According to GGA-PBE, L1₀-ordered AgAu (+3% axial strain in the [100] direction) has a N(E) within ~0.2 eV of E_F of 0.295 states/eV per atom, a Fermi velocity averaged over the Fermi surface of 12.50 10⁵ m/s, an E_strain of 2.490 meV atom⁻¹ and a uniaxial stress (tension positive) of 1.555 GPa.

At the PBE+D3(BJ) level, ordered WS1.75Se0.25 (Pm) shows a distance from selenium to the closest atom in its first coordination shell of 2.527 Å and a longest Se bond length in the first coordination shell of 2.529 Å.

At the r²SCAN level, AlGaInP3 (Cm) shows an aggregate compressional wave velocity V_P of 6.128 km/s, a S-wave velocity of the polycrystalline material of 3.489 km/s and a Θ_D (elastic) of 411.8 K.

At the GGA-PBE level, C2Ge2PbSi3 (Cm) shows a mean first-shell distance ⟨R⟩ for the Pb site of 2.465 Å.

According to LAK, D019 SnV3 (P63/mmc) has a N(E) within ~0.2 eV of E_F of 1.003 states/eV per atom.

At the rigid-ion Morse (force field) level, ZrO2 (Pca21) shows a ΔE relative to P21/c of -5.28 meV atom⁻¹.

At the PET-OMat-S (machine-learned potential) level, ordered In0.5Ga0.5P0.5As0.5 (Pm) shows a volume per atom of 25.1 Å3/atom.

According to GGA-PBE, Ga6InN8Y (C2/m) (under 12 GPa) has a unit-cell parameter a of 9.554 Å, a lattice parameter b of 4.459 Å, a length of lattice vector c of 8.776 Å, a density ρ of 7.341 g cm⁻³, an average nearest-neighbor distance ⟨d_NN⟩ of 2.069 Å and an average distance from the Ga site to its 6 nearest neighbors of 2.168 Å.

According to GGA-PBEsol, B2 NiZn has a N(E) within ~0.2 eV of E_F of 0.598 states/eV per atom and a Fermi velocity averaged over the Fermi surface of 4.441 10⁵ m/s.

At the SevenNet-l3i5+D3(BJ) (machine-learned potential) level, AsCd2Cl (R3m) shows a minimum optical phonon frequency ω_min at the Γ point (imaginary modes negative) of 36.43 1/cm.

At the GGA-PBEsol level, manganese nickel nitride (Mn3NiN) (P-4m2) ((001) in-plane biaxial strain of +2.4%, no out-of-plane cell relaxation) shows a magnetic moment of 0.00 μB/atom.

According to r²SCAN, AlCu (Pm-3m) (initially CsCl-type) has a N(E) within ~0.2 eV of E_F of 0.290 states/eV per atom and a Fermi velocity averaged over the Fermi surface of 9.108 10⁵ m/s.

At the rigid-ion Morse (force field) level, O6Si2Sn (C2) shows a volume per atom of 14.8 Å3/atom.

At the GGA-PBE level, lithium iodide (LiI) (P63mc) shows a static dielectric constant κ of 5.2. In experiments on LiI (Fm-3m), the static permittivity is 16.85.

At the vdW-DF level, IPPd2Sb2 (P21) shows a volume per atom of 24.8 Å3/atom.

According to AM05, Li2S7SrTa2 (I4/mmm) (under 8 GPa) (remark: doubtful: the average over energy may be far from the value at the Fermi level itself, and can even change the other way) has a N(E) within ~0.4 eV of E_F of 0.161 states/eV per atom.

At the LAK level, CGeSnTi (P3m1) (remark: doubtful: it includes the strain energy of another functional's geometry) shows a formation energy from the elements of 0.55 eV per atom.

According to GGA-PBEsol, α-Ti (P63/mmc) has a N(E) within ~0.2 eV of E_F of 1.057 states/eV per atom and a Fermi velocity averaged over the Fermi surface of 2.774 10⁵ m/s.

At the GGA-PBEsol level, BaSrTi2O6 (Amm2) (-3% uniaxial strain along [001]) shows a volume per atom of 12.1 Å3/atom.

At the MACE-MPA-0 (machine-learned potential) level, EuPtAlGe2 (Imm2) shows a minimum optical phonon frequency ω_min at the Γ point (imaginary modes negative) of 65.80 1/cm.

At the GGA-PBE level, hafnium oxide (HfO2) (Pca21) shows a S-wave velocity of the polycrystalline material of 3.203 km/s and a Θ_D (elastic) of 471.7 K. Experiment gives HfO2 (P21/c) a Debye temperature of 484 K (polycrystal, from elastic constants, from sonic-resonance elastic moduli).

According to GGA-PBE, HfNiO3 (R-3) (using the NiTiO3 cell parameters) has a hole effective mass (harmonic mean over directions) of 1.837 m₀ and a max. atomic spin moment m_s of 1.548 Bohr magnetons.

According to GFN1-xTB (tight binding), ordered In0.25Ga0.75N (P-4m2) ((001) in-plane biaxial strain of +2.4%, no out-of-plane cell relaxation) has a minimum optical phonon frequency ω_min at the Γ point (imaginary modes negative) of 79.93 1/cm.

At the GGA-PBE level, LaSi2 (P6/mmm) shows a N(E) within ~0.2 eV of E_F of 0.742 states/eV per atom.

At the HSE level, cubic BaTiO3 (Pm-3m) (+3% biaxial strain in the (110) plane) shows a computed E_g^dir of 2.798 eV. In experiments on unstrained BaTiO3 (Pm-3m), the band gap is 3.41 eV (thermal gap from high-temperature equilibrium conductivity (above 600 C), conductivity minimum vs PO2).

At the PET-OMat-S (machine-learned potential) level, Ag7Cd (Cmmm) (+1% biaxial strain in the (010) plane) shows an E_strain of 0.606 meV atom⁻¹ and an average of the two in-plane principal stresses (tension taken as positive) of 0.535 GPa.

According to PBE+U, Li4Ni3O8W (R-3m) has a max. atomic spin moment m_s of 1.760 Bohr magnetons.

At the r²SCAN level, a free-standing 2D crystal of Sc2SeTe2 (+2% in-plane uniaxial strain perpendicular to the shortest lattice vector) shows an E_vac − E_VBM of 5.69 eV.

According to GGA-PBEsol, Ba2S6TiV (P-3m1) (+1.5% (0001) biaxial strain) has a unit-cell parameter a of 6.761 Å, a length of lattice vector c of 5.546 Å, a density ρ of 4.279 g cm⁻³, an average nearest-neighbor distance ⟨d_NN⟩ of 2.569 Å, a distance from barium to the closest atom in its first coordination shell of 3.350 Å and a longest Ba bond length in the first coordination shell of 3.439 Å.

At the GGA-PBE level, SiV (F-43m) (remark: doubtful) shows a degree of spin polarisation around E_F of 44.37 %.

According to DFT-LDA, B4InN5 (R3m) (remark: doubtful) has a N(E) within ~0.2 eV of E_F of 0.156 states/eV per atom.

At the r²SCAN level, potassium cobalt fluoride (KCoF3) (P4/mmm) (under 6 GPa) shows a volume per atom of 12.4 Å3/atom. Experimentally, KCoF3 (Pm-3m) at ambient pressure has a volume of 13.49 Å³/atom (diffraction).